PET-OMat-S (machine-learned potential) gives Sb2AlP3 in I-4m2 a volume of 26.0 Å³ per atom.

DFT-PBEsol predicts that pyrite-type CoSe2 has a Poisson's ratio (Hill average) of 0.240, a longitudinal speed of sound in a polycrystal of 5.579 km/s, a transverse speed of sound in a polycrystal of 3.261 km/s and an elastic Debye temperature of 430.0 K. Experimentally, CoSe2 (Pa-3) has a Debye temperature of 345 K (calorimetric, low-temperature specific heat).

DFT-PBEsol predicts that MoVC in P3m1 (on the lattice of TaVC) has a resistivity times mean free path, ρλ (mean over directions) of 9.909 10⁻¹⁶ Ω m², a resistivity times mean free path, ρλ (in the basal plane) of 10.95 10⁻¹⁶ Ω m², a resistivity times mean free path, ρλ (along c) of 8.332 10⁻¹⁶ Ω m², a Poisson's ratio (Hill average) of 0.216, a longitudinal speed of sound in a polycrystal of 7.000 km/s and a transverse speed of sound in a polycrystal of 4.214 km/s.

PET-OMAD-S (machine-learned potential) predicts that Ti4CN3 in Pm-3m has a transverse speed of sound in a polycrystal of 5.798 km/s and an elastic Debye temperature of 905.9 K.

PET-OMAD-S (machine-learned potential) gives half-Heusler ScNiBi in F-43m a bulk modulus of 93 GPa.

GFN1-xTB (tight binding) gives GeSi3 in P3m1, no. 156 (+1.6% biaxial strain in (0001), no Poisson relaxation) a hole mass (harmonic mean over directions) of 0.307 m_e, an energy relative to the unstrained cell of 6.660 meV/atom and a mean in-plane stress, positive in tension of 2.822 GPa.

DFT-r2SCAN predicts that rock-salt TiN in Fm-3m, no. 225 (uniaxially strained by +2.4% along [001]) has a density of states within about 0.2 eV of the Fermi level of 0.417 states/eV per atom, a mean Fermi velocity of 7.134 10⁵ m/s, a Drude plasma energy (mean over directions) of 7.767 eV, a Drude plasma energy (in the basal plane) of 7.850 eV, a Drude plasma energy (along c) of 7.599 eV and a resistivity times mean free path, ρλ (mean over directions) of 6.028 10⁻¹⁶ Ω m². As measured, unstrained TiN (Fm-3m) has a plasma energy of 7 eV.

GFN1-xTB (tight binding) gives Ge5Si in P3m1 (+2.25% biaxial strain in the (11-20) plane) an energy relative to the unstrained cell of 9.669 meV/atom and a mean in-plane stress, positive in tension of 2.737 GPa.